Pt5CuSi (No. 123), lattice fixed to that of Pt5AgSi by SG4 -> second-order elastic constant C33 257.9 GPa, second-order elastic constant C44 75.23 GPa, Hill-averaged Poisson ratio 0.342, longitudinal sound velocity v_l (polycrystalline) 4.201 km s⁻¹, v_t (polycrystal) 2.058 km s⁻¹, θ_D^el 277.2 K
rambergite (MnS), under 0.5 GPa pressure by BLYP (remark: not the ground state) -> volume 23.5 Å3/atom; vs expt.: MnS (F-43m) at ambient pressure: volume 21.95 Å³/atom (diffraction)
BaCaRuGaO6 (No. 216) by HSE06 (remark: not the ground state) -> mass per unit volume 6.158 g/cc, mean NN distance 2.106 angstrom, unit-cell parameter a 7.825 angstrom, average distance from the Ga site to its 6 nearest neighbors 1.977 angstrom
ordered Ba0.75Ca0.25O (No. 65) by PBE0 -> theoretical band gap 3.93 eV
MgHg2S3 (No. 8), Imm2 atomic arrangement by HSE06 -> median optical transition energy 6.396 eV, energy relative to the ordered Cc structure -0.112 meV/atom
Hg4Zn3Te7 (R3m), R3m order with 14% unlike pairs by HSE06 (remark: doubtful: it includes the strain energy of another functional's geometry) -> total energy with respect to the R3m configuration with 29% unlike-atom pairs 0.312 meV/atom
Ta5Cr2 (No. 166), under biaxial strain of +1.5% in the (0001) plane by PET-OMAD-S (machine-learned potential) -> E_strain 5.321 meV/atom, avg. in-plane stress (+ = tension) 3.653 GPa
MgHg2Be2Te5 (R3m), at 3 GPa by PBEsol -> volume 27.5 Å3/atom
chalcopyrite MgSiN2, under biaxial strain of -2.4% in the (001) plane by PET-OMAD-S (machine-learned potential) -> volume 10.5 Å3/atom
Nb3MoRu2 (P4/mmm) by r²SCAN (remark: doubtful) -> electronic density of states near the Fermi level (within about 0.2 eV) 0.708 states/eV per atom
Hf2TaS5Te (No. 156) by rVV10 -> electronic density of states near the Fermi level (within about 0.2 eV) 0.386 states/eV per atom, Hill-averaged shear modulus G_H 22.86 GPa, Hill Young's modulus E_H 57.22 GPa, second-order elastic constant C11 112.3 GPa, second-order elastic constant C12 26.52 GPa, second-order elastic constant C13 14.16 GPa
FeSi-type PdAl by PET-OMAD-S (machine-learned potential) -> volume 14.2 Å3/atom
Ge2Bi2Te5 (No. 8), under biaxial strain of +1.6% in the (100) plane by HSE06 -> theoretical E_g^dir 0.558 eV, E_strain 4.199 meV/atom, avg. in-plane stress (+ = tension) 1.253 GPa
YLuTa2N4O2 (No. 42) by HSE06 -> theoretical E_g^dir 1.936 eV, direction-averaged hole mass m_h (harmonic mean) 0.357 mₑ, median optical transition energy 5.735 eV
L12 TiCo3, ε_[111] = -1.5%, uniaxial by PBEsol+SOC -> electronic density of states near the Fermi level (within about 0.2 eV) 1.329 states/eV per atom, maximum local spin moment 0.195 μ_B, maximum absolute local orbital moment 0.013 μ_B
Na3TaF8 (C2/c), at 2 GPa by PET-OMat-S+D3(BJ) (machine-learned potential) -> volume 12.0 Å3/atom; vs expt.: Na3TaF8 (C2/c) at ambient pressure: volume 12.42 Å³/atom (diffraction)